When FeTe (P4/nmm) is measured, the work function is 4.43 eV (film, 10 layers, (001) face, UPS). We ran r2SCAN meta-GGA on the (11-20) surface of hexagonal FeTe in P63/mmc (8.0 Å film) (remark: doubtful) and found that its E_vac − E_F is 4.57 eV.
When a (010) slab of palladium nickel silicide (PdNiSi2) in Pmc21 (17.8-Å-thick slab) is calculated with GGA-PBE, the mean distance to the closest neighbouring atom is 2.349 Å, the film thickness t from the outermost nuclear positions is 16.61 Å and the minimum distance between any two atoms is 2.310 Å.
When a (010) slab of ferroelectric sodium nitrite (8.1-Å-thick slab) is calculated with r2SCAN meta-GGA, the mean distance to the closest neighbouring atom is 1.537 Å, the film thickness t from the outermost nuclear positions is 7.468 Å and the minimum distance between any two atoms is 1.243 Å.
When Hg3ZnS2Te2 in Cm is calculated with r2SCAN meta-GGA, the highest Γ-point phonon frequency of the simulation cell is 264.5 cm-1.
When a (110) slab of Sb2AsS2 in C2/m (7.3-Å-thick slab) is calculated with GGA-PBEsol, the mean distance to the closest neighbouring atom is 2.474 Å, the film thickness t from the outermost nuclear positions is 9.015 Å and the minimum distance between any two atoms is 2.415 Å.
When a nanosheet of tantalum niobium tungsten sulfide (TaNbW2S8) is calculated with GGA-PBE, the density of electronic states g(E) within roughly 0.4 eV on either side of the Fermi level is 0.422 states/eV per atom.
We ran DFT-LDA on a (0001) slab of layered hexagonal aluminium nitride (18.8-Å-thick slab) (remark: doubtful: it includes the strain energy of another functional's geometry) and found that its surface formation energy is 1.15 J/m2.
When a neutral niobium-site vacancy (V_Nb) in A15 triniobium aluminide (32-atom supercell) is calculated with optB88-vdW, the density of electronic states g(E) within roughly 0.4 eV on either side of the Fermi level is 1.146 states/eV per atom.
When gallium aluminum antimonide (Ga4AlSb5) in Imm2 is calculated with PBEsol+D3 (remark: doubtful: it includes the strain energy of another functional's geometry), the formation energy per atom is -0.12 eV per atom.
When WTiO4 in I-4m2 is calculated with GGA-PBEsol, the formation energy per atom is -2.49 eV per atom.
When a sheet of Si3H in P-3m1 (2 layers) is calculated with rev-vdW-DF2, the E_vac − E_CBM is 3.95 eV.
We ran r2SCAN meta-GGA on a (100) slab of zirconium tantalum iridium silicide (ZrTaIr2Si2) in Pmn21 (3.9-Å-thick slab) and found that its density of electronic states g(E) within roughly 0.2 eV on either side of the Fermi level is 0.589 states/eV per atom.
When the (101) surface of RuNiSi4 in P4/mmm (12.7 Å film) is calculated with GGA-PBEsol, the mean distance to the closest neighbouring atom is 2.312 Å, the film thickness t from the outermost nuclear positions is 10.78 Å and the minimum distance between any two atoms is 2.264 Å.
When a sheet of 2H-WSSe in P63mc (1 layer) is calculated with GGA-PBE (remark: doubtful), the E_vac − E_CBM is 3.79 eV.
When D023-ZrGa3 is calculated with PET-OMat-S (machine-learned potential), the volume per atom is 17.6 A^3/atom.
When a (100) slab of cobalt nickel silicide (Co2NiSi6) in I4/mmm (5.6-Å-thick slab) is calculated with DFT-LDA, the density of electronic states g(E) within roughly 0.2 eV on either side of the Fermi level is 0.513 states/eV per atom.